First-principles data

Compound; Space group; Case; Theory; Remark; Result; experiment
WMo5Ir4Pt2; Pmm2; neutral Mo vacancy (site 3 of 5), 48-atom cell; HISS; -; density of states within about 0.4 eV of the Fermi energy 0.516 states/eV per atom; -
Zn3Ta2O8; C2/c; Bi substituting for Zn (site 1 of 2), 1 in 6; DFT-HSE06; -; "a-axis lattice constant 8.974 Å; unit cell dimension b 8.354 Å; c 9.664 Å; average bond length at the dopant site (4 nearest neighbors) 2.314 Å; volumetric strain based on volume per atom 5.408 %"; -
rhombohedral CoNi2Sr(11-20); R-3m; 8.0 Å slab; DFT (LDA); -; E_vac − EF 3.34 eV; -
monoclinic lanthanum vanadate; P21/c; vanadium-site Nb, substituted fraction x = 1/4; DD-r²SCANH; -; "theoretical largest Eg near the Fermi energy 6.230 eV; theoretical gap between the highest occupied and lowest unoccupied levels 6.230 eV"; undoped LaVO4 (monoclinic monazite, P21/c): band gap = 3.4 eV (powder, 300 K, diffuse reflectance)
hexagonal Al6Cu3Sr2(10-10); P-62m; 20.1 Å slab; r²SCAN+D3(BJ)-ATM; -; surface formation energy 1.06 J/m^2; -
trigonal Fe3La2; P-3m1; -; DFT-r2SCAN; -; net magnetization 0.95 Bohr magnetons per atom; -
tetragonal CuLi2TaTe4; P-42m; -; DFT-r2SCAN; -; volume 32.7 Å³ per atom; -
monoclinic S4SnTe; C2/m; atomically thin sheet, thickness of 2 layers; r²SCAN+D3(BJ); doubtful; electron effective mass m* 0.43 m0; -
rhombohedral rubidium chloride; R3m; Cl-site S (site 2 of 2), with 25% sulfur; DFT-r2SCAN; -; "a-axis lattice constant 4.490 Å; c 25.04 Å; average bond length at the dopant site (6 nearest neighbors) 3.431 Å; volumetric strain based on volume per atom 0.900 %"; -
rhombohedral AsCdInS; R3m; -; DFT-r2SCAN; -; theoretical energy gap 0.53 eV; -
trigonal GeInTe3; P-31m; atomically thin sheet, thickness of 2 layers; HSE12; -; theoretical Eg (direct) 1.620 eV; -
monoclinic FeGaPt3; C2/c; -; r²SCAN+rVV10; -; net magnetization 0.78 Bohr magnetons per atom; -